Computed values

* K₃Li₅S₄ (P-43m): vdW-DF2 (remark: doubtful: the cell and its end members may not have kept one structure) formation energy referenced to the Fm-3m phases of Li₂S and K₂S 210.8 meV atom⁻¹
* Al (Fm-3m), at 10 GPa: DFT (r2SCAN) atomic volume 15 Å^3/atom [experimental value: Al (Fm-3m) at ambient pressure: volume = 16.41 Å³/atom (diffraction)]